Q: What does DFT (PBE) give for Fe2Pt3Ni3 [Cmmm] (at 20 GPa)?
A: The length of lattice vector a is 7.397 Å, the unit-cell parameter b is 7.434 Å, the cell parameter along the c axis is 3.543 Å, the crystal density is 14.88 g/cm^3 and the average nearest-neighbor distance is 2.530 Å.

Task: estimate the PBE+U result for monoclinic Na3Mn2SbO6 [C2/m].
Answer: length of lattice vector a 5.569 Å, unit-cell parameter b 9.619 Å, cell parameter along the c axis 5.789 Å and ∠(a, c) of the conventional cell 109.0 degrees
As measured, it has a = 5.49, b = 9.484, c = 5.711 Å (298 K, powder X-ray diffraction, on the paper's own axes).

Task: estimate the rev-vdW-DF2 result for CuGe2SnO5 [P3m1] (+1% biaxial strain in the (0001) plane).
Answer: length of lattice vector a 3.205 Å, cell parameter along the c axis 15.01 Å, crystal density 5.066 g/cm^3, average nearest-neighbor distance 2.032 Å, smallest first-neighbour distance of oxygen 1.851 Å and longest O bond length in the first coordination shell 2.125 Å

Task: estimate the PBE+U result for hexagonal CsRb2Ni2F9 [P63/mmc].
Answer: length of lattice vector a 6.213 Å and cell parameter along the c axis 14.72 Å

Q: What does DFT (PBEsol) give for ZrMoO4 [P21] (+1.5% uniaxial strain along [001])?
A: The length of lattice vector a is 5.029 Å, the unit-cell parameter b is 5.033 Å, the cell parameter along the c axis is 5.305 Å, the crystal density is 6.351 g/cm^3, the average nearest-neighbor distance is 2.042 Å and the smallest first-neighbour distance of molybdenum is 1.980 Å.

Task: estimate the DFT (PBEsol) result for tetragonal Cs4F2ICl [P4/m].
Answer: length of lattice vector a 8.332 Å, cell parameter along the c axis 4.043 Å, crystal density 4.330 g/cm^3 and average nearest-neighbor distance 3.059 Å

Q: What does DFT (LDA) give for rhombohedral ordered Hf0.4Zr0.2Ti0.4N [R3m] (biaxial ε∥ = -0.75%, (0001) plane)?
A: The length of lattice vector a is 3.069 Å, the cell parameter along the c axis is 38.02 Å, the crystal density is 9.865 g/cm^3, the average nearest-neighbor distance is 2.163 Å, the smallest first-neighbour distance of hafnium is 2.192 Å and the longest Hf bond length in the first coordination shell is 2.218 Å.

Task: estimate the DFT (PBEsol) result for Sr2CuO3 [Immm] (+0.5% biaxial strain in the (001) plane).
Answer: length of lattice vector a 3.512 Å, unit-cell parameter b 3.936 Å, cell parameter along the c axis 12.48 Å, crystal density 5.522 g/cm^3, average nearest-neighbor distance 2.118 Å and smallest first-neighbour distance of strontium 2.479 Å
When Sr2CuO3 (orthorhombic, linear Cu-O chains, Immm) is measured, a = 12.709, b = 3.914, c = 3.499 Å (powder X-ray diffraction, on the paper's own axes).

Q: What does rev-vdW-DF2 give for hexagonal ordered W0.5Mo0.5Te2 [P-6m2] (biaxial ε∥ = -2.25%, (0001) plane)?
A: The length of lattice vector a is 3.455 Å, the cell parameter along the c axis is 14.25 Å, the crystal density is 8.903 g/cm^3, the average nearest-neighbor distance is 2.721 Å, the smallest first-neighbour distance of tellurium is 2.718 Å and the longest Te bond length in the first coordination shell is 2.725 Å.

Q: What does DFT (PBEsol) give for monoclinic CdMnTe2 [Cm] (biaxial ε∥ = +0.75%, (001) plane)?
A: The length of lattice vector a is 7.757 Å, the unit-cell parameter b is 4.547 Å, the cell parameter along the c axis is 7.695 Å, the crystal density is 5.489 g/cm^3, the average nearest-neighbor distance is 2.710 Å and the smallest first-neighbour distance of cadmium is 2.798 Å.

Q: What does DFT (PBE) give for triclinic Li2CuW2O8 [P-1] (+3% [100] uniaxial strain)?
A: The length of lattice vector a is 5.245 Å, the unit-cell parameter b is 5.454 Å, the cell parameter along the c axis is 5.938 Å, the crystal density is 6.374 g/cm^3, the average nearest-neighbor distance is 1.885 Å and the smallest first-neighbour distance of lithium is 2.017 Å.
Measurements on Li2CuW2O8 (P-1) find a = 4.962, b = 5.492, c = 5.884 Å (powder XRD, on the paper's own axes).

Task: estimate the PBE+U result for trigonal LiFe2IO6 [P-31m].
Answer: length of lattice vector a 5.072 Å and cell parameter along the c axis 4.979 Å

Q: What does DFT (PBEsol) give for hexagonal CoAg [P-6m2]?
A: The length of lattice vector a is 2.666 Å, the cell parameter along the c axis is 4.483 Å, the crystal density is 10.04 g/cm^3 and the average nearest-neighbor distance is 2.666 Å.

Task: estimate the DFT (PBE) result for a two-dimensional structure of BiSbSe3.
Answer: length of lattice vector a 4.125 Å, average nearest-neighbor distance 2.883 Å and vertical distance between the top and bottom atoms 6.973 Å

Task: estimate the DFT (PBEsol) result for cubic FeCr2S4 [Fd-3m].
Answer: length of lattice vector a 9.696 Å, crystal density 4.198 g/cm^3, average nearest-neighbor distance 2.257 Å, smallest first-neighbour distance of iron 2.217 Å and longest Fe bond length in the first coordination shell 2.217 Å
In the lab, FeCr2S4 (Fd-3m) shows a = 9.998 Å (spinel) and a density of 3.866 g/cm³ (daubreeite, spinel type, 298 K, X-ray diffraction).

Task: estimate the DFT (r2SCAN) result for tetragonal Sc3Si2N3O4 [I-4m2] (at 7.5 gigapascals).
Answer: length of lattice vector a 3.465 Å, cell parameter along the c axis 18.40 Å, crystal density 4.465 g/cm^3, average nearest-neighbor distance 1.898 Å, smallest first-neighbour distance of scandium 2.027 Å and longest Sc bond length in the first coordination shell 2.673 Å

Task: estimate the DFT (PBEsol) result for Pd3In2PCl [R3m] (at 5 GPa).
Answer: length of lattice vector a 5.600 Å, cell parameter along the c axis 13.64 Å, crystal density 8.272 g/cm^3, average nearest-neighbor distance 2.425 Å, smallest first-neighbour distance of palladium 2.260 Å and longest Pd bond length in the first coordination shell 2.818 Å

Task: estimate the DFT (PBEsol) result for tetragonal HfSnGe2O8 [I-4] (-0.8% [001] uniaxial strain).
Answer: length of lattice vector a 4.843 Å, cell parameter along the c axis 10.50 Å, crystal density 7.693 g/cm^3, average nearest-neighbor distance 1.839 Å, smallest first-neighbour distance of hafnium 2.103 Å and longest Hf bond length in the first coordination shell 2.241 Å

Task: estimate the DFT (PBEsol) result for monoclinic PtPdNi2Si4 [Pm] (biaxial ε∥ = +0.8%, (001) plane).
Answer: length of lattice vector a 5.399 Å, unit-cell parameter b 3.464 Å, cell parameter along the c axis 5.758 Å, crystal density 8.192 g/cm^3, average nearest-neighbor distance 2.343 Å and smallest first-neighbour distance of nickel 2.338 Å

Task: estimate the DFT (PBEsol) result for tetragonal Sr4As2O [I4/mmm].
Answer: length of lattice vector a 4.817 Å, cell parameter along the c axis 16.20 Å, crystal density 4.560 g/cm^3 and average nearest-neighbor distance 2.718 Å
Measurements on it find a = 4.831 Å.

Q: What does DFT (PBEsol) give for trigonal ordered Mg0.5Zn0.5O [P3m1] (biaxial ε∥ = +3%, (0001) plane)?
A: The length of lattice vector a is 3.365 Å, the cell parameter along the c axis is 4.903 Å, the crystal density is 4.202 g/cm^3, the average nearest-neighbor distance is 1.994 Å, the smallest first-neighbour distance of zinc is 1.999 Å and the longest Zn bond length in the first coordination shell is 1.999 Å.

Task: estimate the DFT (PBEsol) result for orthorhombic VNbO4 [Cmmm] (ferromagnetically ordered).
Answer: length of lattice vector a 6.569 Å, unit-cell parameter b 6.663 Å, cell parameter along the c axis 2.949 Å, crystal density 5.347 g/cm^3 and average nearest-neighbor distance 1.969 Å

Q: What does DFT (PBE) give for trigonal ordered Cd0.5Zn0.5S0.5Se0.5 [P3m1] (biaxial ε∥ = +1%, (0001) plane)?
A: The length of lattice vector a is 4.161 Å, the cell parameter along the c axis is 6.712 Å, the crystal density is 4.766 g/cm^3, the average nearest-neighbor distance is 2.450 Å, the smallest first-neighbour distance of cadmium is 2.560 Å and the longest Cd bond length in the first coordination shell is 2.682 Å.

Q: What does DFT (PBEsol) give for Ga2NP [R3m] (-2.4% uniaxial strain along [0001])?
A: The length of lattice vector a is 3.531 Å, the cell parameter along the c axis is 17.06 Å, the crystal density is 4.989 g/cm^3, the average nearest-neighbor distance is 2.053 Å, the smallest first-neighbour distance of nitrogen is 1.934 Å and the longest N bond length in the first coordination shell is 2.102 Å.